DFT results

LuFe6Ga6 (#71) | PBE | lattice constant a 5.012 Å | lattice constant b 8.463 Å | lattice constant c 8.630 Å
W2Se3Te (#156), biaxial ε_∥ = +1%, (0001) plane | PBE+D3(BJ) | lattice constant a 3.367 Å | lattice constant c 12.98 Å | density 9.546 g/cm³ | mean distance to the nearest neighbour 2.577 Å | shortest distance from Se to its first shell of neighbours 2.543 Å | longest distance from Se to its first shell of neighbours 2.554 Å
TaSe2, freestanding sheet, uniaxial strain of -1% in the sheet plane, transverse to the shortest primitive vector | PBEsol | density of states within about 0.2 eV of the Fermi level 0.793 states/eV per atom | energy relative to the unstrained cell 0.922 meV/atom | uniaxial stress, positive in tension -0.879 N/m
TaNbP2 (#44) | PBEsol | volume 15.5 Å³/atom
Pb2ZrSnO6 (Amm2), +2% biaxial strain in the (001) plane, other dimensions held | PBEsol | mean distance to the nearest neighbour 2.155 Å | shortest distance from Sn to its first shell of neighbours 2.009 Å | longest distance from Sn to its first shell of neighbours 2.121 Å
Ta2W3MoN6 (#38), under uniaxial strain of +4.5% in the [010] direction, other dimensions fixed | PBE | mean distance to the nearest neighbour 2.212 Å | shortest distance from N to its first shell of neighbours 2.186 Å | longest distance from N to its first shell of neighbours 2.268 Å
HfZrTi2Si8 (Amm2) | PBEsol (remark: without LO-TO splitting) | top optical phonon 454 cm-1
NbMo2CN2 (#187), biaxial ε_∥ = -1%, (11-20) plane | PBEsol | lattice constant a 2.877 Å | lattice constant c 8.362 Å | density 8.925 g/cm³ | mean distance to the nearest neighbour 2.160 Å | shortest distance from Mo to its first shell of neighbours 2.154 Å | longest distance from Mo to its first shell of neighbours 2.167 Å
Ba3P (#193) | LDA | lowest optical phonon at the zone centre (negative if imaginary) 22.62 cm⁻¹
GeSiO4 (#113), biaxial ε_∥ = +2.4%, (001) plane | PBEsol | calculated band gap 2.72 eV
AgCu2Al (R-3m), at 8 GPa | PBE | change in volume -5.522 %
ZnO (#36) | PET-OMat-S (machine-learned potential) | volume 12.4 Å³/atom; vs experimental value: ZnO (P63mc): volume 11.90 Å³/atom (298 K, diffraction)
γ-TiAl (P4/mmm), at 3 GPa | PBEsol (remark: without LO-TO splitting) | top optical phonon 326 cm-1
Mn2PAs (#31), under biaxial strain of +3% in the (001) plane, other dimensions fixed | PBE | spin polarisation near the Fermi level -27.64 % | largest spin moment on one atom 1.944 μB
Ba2GeTe3 (#164) | HSE06@PBE | calculated band gap 1.05 eV
Cs3CuS (#194) | SevenNet-l3i5 (machine-learned potential) (remark: doubtful: it relaxed to a cell whose proportions differ from the given one's by over 8%; without LO-TO splitting) | top optical phonon 220 cm-1
fcc Al | LAK | volume 15.8 Å³/atom; vs experimental value: volume 16.60 Å³/atom (diffraction)
Ni (Fm-3m) | LDA | net moment 0.61 μB/atom; vs experimental value: saturation moment per atom 0.6 μB (fcc)
Sn3Si5 (#215) | HSE03 | calculated band gap 0.88 eV
Sn5Ge3O8 (#8) | HSE03 | calculated smallest direct gap 2.114 eV
As (Pm-3m) | r²SCAN | volume 19.8 Å³/atom; vs experimental value: As (R-3m): volume 21.33 Å³/atom (78 K, diffraction)
Ga5AlAs6 (#8), ε_[001] = +0.8%, uniaxial | GFN1-xTB (tight binding) | energy relative to the unstrained cell 0.343 meV/atom | uniaxial stress, positive in tension 0.597 GPa
CoNi4Cu5 (#187), biaxial ε_∥ = -1.5%, (0001) plane | PBEsol | density of states within about 0.2 eV of the Fermi level 0.886 states/eV per atom | spin polarisation near the Fermi level -23.40 % | largest spin moment on one atom 1.539 μB | energy relative to the unstrained cell 6.674 meV/atom | mean in-plane stress, positive in tension -6.843 GPa
WCrO4 (Cmmm), +1% uniaxial strain along [001] | MACE-MPA-0 (machine-learned potential) (remark: doubtful: it relaxed to a cell whose proportions differ from the given one's by over 8%) | volume 11.4 Å³/atom
HfZrSe4 (R-3m) | LDA+SOC | density of states within about 0.2 eV of the Fermi level 0.396 states/eV per atom
B2NP (#156) | HSE06@PBE | calculated band gap 1.26 eV
K2AuAlI6 (#123) | PBE | lattice constant a 5.762 Å | lattice constant c 11.90 Å | density 4.468 g/cm³ | mean distance to the nearest neighbour 3.048 Å | shortest distance from Al to its first shell of neighbours 2.719 Å | longest distance from Al to its first shell of neighbours 2.881 Å
Cs2InBiBrCl5 (#107) | PBE0@PBE | calculated smallest direct gap 2.559 eV
SnHfO4 (#113) | r²SCAN | hole mass (harmonic mean over directions) 1.705 m_e | shear modulus (Hill average) 103.5 GPa | Young's modulus (Hill average) 268.6 GPa | elastic constant C11 276.0 GPa | elastic constant C12 190.5 GPa
Ag2As2SnS6 (#147) | HSE06 | calculated band gap 0.70 eV
Fe2Co3Ni (#156) | MACE-MPA-0 (machine-learned potential) | shear modulus (Hill average) 54.12 GPa | Young's modulus (Hill average) 145.8 GPa | elastic constant C11 275.4 GPa | elastic constant C12 107.0 GPa | elastic constant C13 83.86 GPa | elastic constant C33 327.5 GPa
CdBr2, sheet | HSE06@PBE | electron affinity 3.80 eV